Within DFT-PBEsol, ScNiCuAl (space group F-43m) is found to have a bulk modulus of 131 GPa. Bi2O2Se (space group I4/mmm) was studied in DFT-HSE06, where its calculated smallest direct gap equals 2.250 eV. Within r2SCAN+D3(BJ)-ATM, SrCaMgAs2 (space group Cmc21) is found to have a mean electronic relative permittivity of 7.687 and a long-wavelength refractive index (mean over directions) of 2.772. Y2Ir2Cu (space group Immm) ([010] axis strained uniaxially by -4.5%) was studied in DFT-r2SCAN, where its lattice constant a equals 4.297 Å, its lattice constant b equals 5.420 Å, its lattice constant c equals 8.292 Å, its density equals 10.76 g/cm³, its mean distance to the nearest neighbour equals 2.668 Å and its shortest distance from Y to its first shell of neighbours equals 2.853 Å. Within rVV10, HfSnS4 (space group P3m1) ([1-100] axis strained uniaxially by +3%) is found to have an energy relative to the unstrained cell of 7.320 meV/atom and a uniaxial stress, positive in tension of 3.299 GPa. SnSTe (space group P63mc) (+2% uniaxial strain along [1-100], other dimensions held) was studied in r2SCAN+D3(BJ), where its lowest optical phonon at the zone centre (negative if imaginary) equals 23.55 cm⁻¹. D022-Mn3Ga was studied in MACE-MPA-0 (machine-learned potential), where its lowest optical phonon at the zone centre (negative if imaginary) equals 124.7 cm⁻¹. MgPt5P (space group P4/mmm) was studied in DFT-r2SCAN, where its density of states within about 0.2 eV of the Fermi level equals 0.403 states/eV per atom. Within DFT-PBEsol, MgLaNi2P2 (space group P-3m1) ((11-20) in-plane biaxial strain of -1.5%, no out-of-plane cell relaxation) is found to have a density of states within about 0.2 eV of the Fermi level of 0.457 states/eV per atom, an energy relative to the unstrained cell of 6.383 meV/atom and a mean in-plane stress, positive in tension of -4.618 GPa. RhNi3Al4 (space group Im-3m) was studied in DFT-PBEsol, where its bulk modulus equals 181 GPa. ordered CuZn0.5Cd0.5VO4 (space group C2/m) ((001) in-plane biaxial strain of +4.5%, no out-of-plane cell relaxation) was studied in DFT-HSE06, where its calculated smallest direct gap equals 2.394 eV. ordered In0.2Ga0.8As (space group Imm2) was studied in DFT-PBEsol, where its volume equals 23.7 Å³/atom. Ca3Zn (space group P-6m2) was studied in DFT-HSE06, where its bulk modulus equals 19 GPa. Experimentally, PdSi (Pnma) has a = 5.617, b = 3.391, c = 6.153 Å (diffraction, on the paper's own axes). Experimentally, unstrained PdSi (MnP type, Pnma) has a density of 7.76 g/cm³. Within DFT-r2SCAN, MnP-type PdSi (space group Pnma) (-2% biaxial strain in the (001) plane) is found to have a lattice constant a of 5.458 Å, a lattice constant b of 3.385 Å, a lattice constant c of 6.270 Å, a density of 7.713 g/cm³, a mean distance to the nearest neighbour of 2.425 Å and a shortest distance from Si to its first shell of neighbours of 2.425 Å. Within DFT-HSE06, SrPdP (space group I41md) is found to have a bulk modulus of 81 GPa. Within DFT-PBEsol, ordered Cd0.25Hg0.25Zn0.5Se (space group P-42m) is found to have an elastic constant C33 of 76.59 GPa, an elastic constant C44 of 28.78 GPa, a Poisson's ratio (Hill average) of 0.342, a longitudinal speed of sound in a polycrystal of 3.693 km/s, a transverse speed of sound in a polycrystal of 1.810 km/s and an elastic Debye temperature of 206.3 K. Within PET-MAD-S 1.6 (machine-learned potential), Cd6S2Te3Se (space group Cm) (remark: without LO-TO splitting) is found to have a highest zone-center phonon frequency of 261 cm-1. SrMn2As2 (space group I4/mmm) (at 0.5 gigapascals) was studied in SevenNet-l3i5 (machine-learned potential) (remark: without LO-TO splitting), where its highest zone-center phonon frequency equals 221 cm-1. AgPN2 (space group I-42d) (at 12 gigapascals) was studied in MS0, where its volume equals 10.4 Å³/atom. When unstrained LuVO4 (I41/a) is measured, the highest zone-centre phonon is 830 cm⁻¹ (Raman). scheelite-type LuVO4 ((110) in-plane biaxial strain of +2.4%, no out-of-plane cell relaxation) was studied in DFT-r2SCAN (remark: without LO-TO splitting), where its highest zone-center phonon frequency equals 821 cm-1. Within PET-OMAD-S (machine-learned potential), Sc2Pd3Sn2 (space group R3m) is found to have a volume of 18.7 Å³/atom. NaBaP (space group P4/nmm) was studied in PET-OMat-S (machine-learned potential), where its bulk modulus equals 32 GPa. Within DFT-HSE06, Al2B3N5 (space group Imm2) is found to have a calculated smallest direct gap of 4.646 eV. Within PET-OMat-S (machine-learned potential), CaSnN2 (space group I-42d) (remark: doubtful: it relaxed to a cell whose proportions differ from the given one's by over 8%) is found to have a volume of 16.6 Å³/atom.